DFT results

Al₂AsSb (P-4m2), at the lattice parameters of Ga₂AsSb by PBEsol (remark: without LO-TO splitting) → highest Γ-point phonon frequency 361 1/cm
Sn₂GeSi (P-4m2), under biaxial strain of +1% in the (001) plane by MACE-MPA-0 (machine-learned potential) (remark: without LO-TO splitting) → highest Γ-point phonon frequency 292 1/cm
Ge₂Si (I-4m2), +2% biaxial strain parallel to (001), zero out-of-plane strain by PBEsol (remark: without LO-TO splitting) → highest Γ-point phonon frequency 384 1/cm
AgBiV₄O₁₂ (P-1) by PET-OMAD-S (machine-learned potential) (remark: without LO-TO splitting) → highest Γ-point phonon frequency 961 1/cm
LaHfNO₂ (Imma) by SevenNet-l3i5 (machine-learned potential) (remark: without LO-TO splitting) → highest Γ-point phonon frequency 777 1/cm
Li₆MnCl₈ (Fm-3m) by MACE-MPA-0 (machine-learned potential) (remark: without LO-TO splitting) → highest Γ-point phonon frequency 388 1/cm
CdHgSTe (P3m1), +1.6% biaxial strain parallel to (0001), zero out-of-plane strain by PBEsol (remark: without LO-TO splitting) → highest Γ-point phonon frequency 247 1/cm
Ti₂GaSi (P6₃/mmc) by PET-OMAD-S (machine-learned potential) (remark: without LO-TO splitting) → highest Γ-point phonon frequency 444 1/cm
SrHfSb₂Te₂ (P4mm), under biaxial strain of -0.75% in the (100) plane by PBEsol (remark: without LO-TO splitting) → highest Γ-point phonon frequency 156 1/cm
defect chalcopyrite CdIn₂Te₄, under uniaxial strain of -0.8% in the [001] direction by PBEsol (remark: without LO-TO splitting) → highest Γ-point phonon frequency 173 1/cm; vs observed: unstrained CdIn2Te4 (I-42m): highest zone-centre phonon = 169 cm⁻¹ (infrared reflectivity)
BaZrS₃ (P6₃/mmc) by LDA (remark: without LO-TO splitting) → highest Γ-point phonon frequency 380 1/cm
InS (Fm-3m) by LDA (remark: without LO-TO splitting) → highest Γ-point phonon frequency 148 1/cm; vs observed: InS (Pnnm): highest zone-centre phonon = 317.6 cm⁻¹ (single crystal, 300 K, Raman scattering)
Cd₂SeTe (R-3m), at the lattice parameters of Sn₂SeTe by LDA (remark: without LO-TO splitting) → highest Γ-point phonon frequency 105 1/cm
zinc-blende GaP, under uniaxial strain of -1% in the [110] direction by PBEsol (remark: without LO-TO splitting) → highest Γ-point phonon frequency 360 1/cm; vs observed: unstrained GaP (zinc blende, F-43m): highest zone-centre phonon = 367.3 cm⁻¹ (300 K, Raman scattering)
Sc₂FeAlO₆ (R3) by PET-OMat-S (machine-learned potential) (remark: without LO-TO splitting) → highest Γ-point phonon frequency 646 1/cm
InAlSb₂ (P-4m2), [001], [110] shear strain component = +4.5% by PBEsol+D3(BJ) (remark: without LO-TO splitting) → highest Γ-point phonon frequency 320 1/cm
α-GeTe (R3m), under biaxial strain of +0.8% in the (11-20) plane by LDA (remark: without LO-TO splitting) → highest Γ-point phonon frequency 141 1/cm; vs observed: unstrained GeTe (rhombohedral, R3m): highest zone-centre phonon = 122 cm⁻¹ (A1 mode, Raman)
Al₄Te₃ (R-3m) by PBE+D3(BJ) (remark: without LO-TO splitting) → highest Γ-point phonon frequency 289 1/cm
ScBi2AlO6 (R3) by MACE-MPA-0 (machine-learned potential) (remark: doubtful: it relaxed to a cell whose proportions differ from the given one's by over 8%; without LO-TO splitting) → highest Γ-point phonon frequency 627 1/cm
HfSi₃CGe₃ (Pmm2) by PET-OMAD-S (machine-learned potential) (remark: without LO-TO splitting) → highest Γ-point phonon frequency 680 1/cm
orthorhombic perovskite BaTiO₃, under biaxial strain of -1% in the (010) plane by PBEsol (remark: without LO-TO splitting) → highest Γ-point phonon frequency 511 1/cm; vs observed: unstrained BaTiO3 (Amm2): highest zone-centre phonon = 532 cm⁻¹ (Raman scattering)
CsCl-type LiAu (Pm-3m) by PBE (remark: without LO-TO splitting) → highest Γ-point phonon frequency 324 1/cm
wurtzite ZnTe (P63mc) by PBE+D3(BJ) (remark: without LO-TO splitting) → highest Γ-point phonon frequency 188 1/cm; vs observed: ZnTe (F-43m): highest zone-centre phonon = 176.8 cm⁻¹ (inelastic neutron scattering at room temperature)
WMoO₄ (Cm) by PET-OMat-S+D3(BJ) (machine-learned potential) (remark: without LO-TO splitting) → highest Γ-point phonon frequency 663 1/cm
WMoO₆ (Cmm2) by PBE (remark: without LO-TO splitting) → highest Γ-point phonon frequency 992 1/cm
MoTe₂, two-dimensional (2D) nanosheet, in-plane ε_xx = ε_yy = +3.6% by PBEsol (remark: without LO-TO splitting) → highest Γ-point phonon frequency 289 1/cm
PbSrZr₂O₆ (Cmmm) by PBEsol (remark: without LO-TO splitting) → highest Γ-point phonon frequency 757 1/cm
Al₂BN₃, two-dimensional (2D) nanosheet, in-plane ε_xx = ε_yy = -1% by PET-MAD-S 1.6 (machine-learned potential) (remark: without LO-TO splitting) → highest Γ-point phonon frequency 1223 1/cm
Sc₃LaO₆ (R3) by RPBE (remark: without LO-TO splitting) → highest Γ-point phonon frequency 624 1/cm
ZrRuN2 (R-3m), +3.6% shear strain between [0001] and [1-100] by PET-OMat-S (machine-learned potential) (remark: without LO-TO splitting) → highest Γ-point phonon frequency 619 1/cm
K2NaCl3 (P-3m1), +2.4% biaxial strain in the (0001) plane by PBE (remark: without LO-TO splitting) → highest Γ-point phonon frequency 188 1/cm
orthorhombic MgGeN₂ by PBEsol (remark: without LO-TO splitting) → highest Γ-point phonon frequency 772 1/cm